1. rhombohedral TlRb₂KCl₆ in R-3: WC mean atomic volume 31.7 Å³ per atom
2. monoclinic Al₂Cu₃Ag₂ in C2/m, -3% [001] uniaxial strain: r2SCAN-L DOS near E_F (about ±0.2 eV) 0.264 states/eV per atom
3. rhombohedral BiGeTe₂ in R-3m: r2SCAN meta-GGA computed VBM–CBM gap 0.00 eV
4. cubic FeBi₃O in Pm-3m: r2SCAN meta-GGA (remark: not the ground state) mean atomic volume 23.2 Å³ per atom
5. tetragonal AlAgS₂ in P-4m2, pressure: 1.5 GPa: HSE06 hybrid DFT computed min. direct gap 2.765 eV [observed: AlAgS2 (chalcopyrite, I-42d) at ambient pressure: band gap 3.13 eV]
6. tetragonal CuLaOS in P4/nmm: GW (G0W0@r2SCAN) computed min. direct gap 2.891 eV [observed: band gap 3.14 eV (tetragonal, direct)]
7. BaPbTi2O6 in P4mm: r2SCAN meta-GGA cell parameter a 3.939 Å, ρ_calc 6.994 g/cc
8. B1 SrO, -0.8% [111] uniaxial strain: r2SCAN+D4 mean atomic volume 17.0 Å³ per atom [observed: unstrained SrO (Fm-3m): volume 17.19 Å³/atom (298 K, diffraction)]
9. monoclinic wolframite NbScO₄, (001) plane strained biaxially by +2%: r2SCAN meta-GGA energy relative to the unstrained structure 8.410 meV per atom, mean biaxial stress (tension positive) 5.627 GPa
10. LaSc2InN4 in I4/mmm: PET-OMAD-S (machine-learned potential) (remark: doubtful: the cell is unstable against strain in DFT) C11 248.2 GPa, C12 114.2 GPa, C13 136.6 GPa, C33 321.6 GPa, C44 -80.70 GPa
11. orthorhombic LaBa₃ in Cmmm: HISS computed VBM–CBM gap 0.00 eV
12. Be4ZnCdSe6 in P1: MACE-MPA-0 (machine-learned potential) mean atomic volume 20.2 Å³ per atom
13. orthorhombic Pt₅V in Cmmm: BEEF-vdW computed VBM–CBM gap 0.00 eV
14. tetragonal CoWZrSi₂ in I-4m2, (110) plane strained biaxially by -1.5%: r2SCAN meta-GGA net magnetic moment μ 0.41 μ_B/atom
15. monoclinic TaRbSCl₄ in C2, +2% biaxial strain in (010), no Poisson relaxation: r2SCAN meta-GGA lowest zone-center optical phonon frequency (negative if imaginary) 36.99 cm⁻¹, average high-frequency dielectric constant 3.110, n_∞ (orientational average) 1.763
16. rhombohedral BiIrPb₂O₆ in R-3: r2SCAN meta-GGA E_form -1.06 eV/atom